DFT results

Al6P3AsSb2 [P3m1]
functional: PBEsol
incompressibility: 70 GPa

CCl3F3Sn [C2/m]
functional: rVV10
ΔEf: -1.28 eV/atom

CsVCl6 [C2/m]
functional: SevenNet-0 (machine-learned potential)
Debye temperature from elastic wave velocities: 96.15 K

Co7Sn [Fm-3m], on the lattice of Rh7Sn
functional: vdW-DF-cx
density of states within about 0.2 eV of the Fermi energy: 1.734 states/eV per atom
spin polarization near the Fermi level: -78.02 %
maximum site-projected spin moment: 1.892 Bohr magnetons

Pt4GeTe5 [R-3m]
functional: optB88-vdW
density of states within about 0.2 eV of the Fermi energy: 0.454 states/eV per atom

C4H6N4O3S2 [P-1]
functional: HSE06+D3(BJ)
average volume per atom: 10.7 Å3/atom
observed: volume = 10.81 Å³/atom (100 K, diffraction)

Mn4CdGaC2 [P-6m2]
functional: BEEF-vdW
magnetization M: 1.06 Bohr magnetons per atom

Mg3Y3PtCu2 [P-62m], external pressure of 2 GPa
functional: OFR2
density of states within about 0.2 eV of the Fermi energy: 0.980 states/eV per atom

Sc3Rh2Pt [P4/mmm], -3% (001) biaxial strain, out-of-plane dimension fixed
functional: HSE06
calculated E_gap: 0.00 eV

TiNbMo14 [Cmmm], +1.5% axial strain in the [001] direction
functional: r²SCAN
average volume per atom: 15.9 Å3/atom

FePdPt2Ni4 [P-4m2]
functional: mBEEF
density of states within about 0.4 eV of the Fermi energy: 0.775 states/eV per atom
spin polarization near the Fermi level: -59.81 %
maximum site-projected spin moment: 3.249 Bohr magnetons

C5H5Cl3Zr [P21/m], at 1.5 GPa
functional: HSE06+D3
lattice constant a: 6.334 angstrom
unit-cell parameter b: 10.40 angstrom
unit-cell parameter c: 6.542 angstrom
mass per unit volume: 2.247 g/cm³
mean nearest-neighbour distance: 1.443 angstrom
average nearest-neighbor distance at the 8-coordinate Zr site: 2.425 angstrom

Mg4Pb [P-3m1]
functional: MACE-MPA-0 (machine-learned potential)
average volume per atom: 24.8 Å3/atom

Cs4IrS4 [C2/m], +3% axial strain in the [100] direction
functional: HSE06
remark: not the ground state
lattice constant a: 11.61 angstrom
unit-cell parameter b: 7.972 angstrom
unit-cell parameter c: 7.285 angstrom
mass per unit volume: 4.292 g/cm³
mean nearest-neighbour distance: 2.823 angstrom
distance from cesium to the closest atom in its first coordination shell: 3.453 angstrom

Ti3Ag3Au [Cmmm], -2.4% (010) biaxial strain, out-of-plane dimension fixed
functional: PBEsol
density of states within about 0.4 eV of the Fermi energy: 0.594 states/eV per atom
spin polarization near the Fermi level: 7.46 %
maximum site-projected spin moment: 0.462 Bohr magnetons
E_strained − E_unstrained: 19.70 meV/atom
avg. in-plane stress (+ = tension): -8.491 GPa

In6WO12 [R-3], +2.4% (10-10) biaxial strain, out-of-plane dimension fixed
functional: r²SCAN
remark: doubtful: two programs disagree under PBEsol
E_strained − E_unstrained: 15.75 meV/atom

ordered Sn0.5Ge0.5Te [P4/mmm]
functional: PBEsol
incompressibility: 52 GPa

Ca3Ga4Si2 [C2/m], +1% axial strain in the [100] direction
functional: r²SCAN
average volume per atom: 22.1 Å3/atom

Mg2GeO4 [Fd-3m], at 7.5 GPa
functional: HSE06
lattice constant a: 8.137 angstrom
mass per unit volume: 4.567 g/cm³
mean nearest-neighbour distance: 1.840 angstrom
distance from oxygen to the closest atom in its first coordination shell: 1.762 angstrom
longest O–neighbour distance in the first coordination sphere: 1.762 angstrom
volumetric strain: -3.775 %
observed: Mg2GeO4 (spinel, Fd-3m): a = 8.255 Å (high-pressure phase); Mg2GeO4 (spinel, Fd-3m) at ambient pressure: density = 4.389 g/cm³ (single crystal, 298 K)

Mo3VS8 [P-6m2], external pressure of 3 GPa
functional: rev-vdW-DF2+SOC
magnetization M: 0.04 Bohr magnetons per atom

Mn3Si (trimanganese silicide) [Fm-3m], +1% (001) biaxial strain, out-of-plane dimension fixed
functional: PBEsol+DMFT
largest persistent d-electron local moment in the paramagnet: 2.292 Bohr magnetons
largest instantaneous d-electron local moment: 2.748 Bohr magnetons

Li2ZnTi3O8 [P2_13], (001) plane strained biaxially by +0.8%
functional: r²SCAN
remark: without LO-TO splitting
highest phonon wavenumber at q = 0 (without LO–TO splitting): 729 1/cm

LaYO3 (lanthanum yttrium oxide) [Imma], (100) plane strained biaxially by -2%
functional: PET-OMat-S (machine-learned potential)
average volume per atom: 15.3 Å3/atom

AuPF6 [Fm-3m]
functional: r²SCAN
calculated lowest direct bandgap: 1.764 eV

CuNbS3 [R-3]
functional: PBEsol
average volume per atom: 17.2 Å3/atom

ordered PtSe0.25S1.25Te0.5 [P1]
functional: rVV10
density of states within about 0.4 eV of the Fermi energy: 0.272 states/eV per atom

Zn3Hg3Se5Te [C2/m]
functional: MACE-MPA-0 (machine-learned potential)
ΔEf: -0.19 eV/atom

C4Cl4S3 [P-1]
functional: rVV10
ΔEf: -0.06 eV/atom

Sc5Bi4Se [I4/mmm]
functional: BEEF-vdW
density of states within about 0.2 eV of the Fermi energy: 0.332 states/eV per atom

Ti5MoCu4 [P4/mmm]
functional: r²SCAN
magnetization M: 0.33 Bohr magnetons per atom

Ni2Ge (dinickel germanide) [P-62m]
functional: r²SCAN
mass per unit volume: 8.995 g/cm³
mean nearest-neighbour distance: 2.367 angstrom
lattice constant a: 6.477 angstrom
unit-cell parameter c: 2.897 angstrom
shortest interatomic distance involving Ni: 2.326 angstrom

α-molybdenum trioxide, (010) plane strained biaxially by +0.8%
functional: HSE06
calculated lowest direct bandgap: 4.298 eV
observed: MoO3 (orthorhombic alpha-MoO3, Pnma): smallest direct gap = 3.2 eV (nanostructure, diffuse reflectance spectroscopy)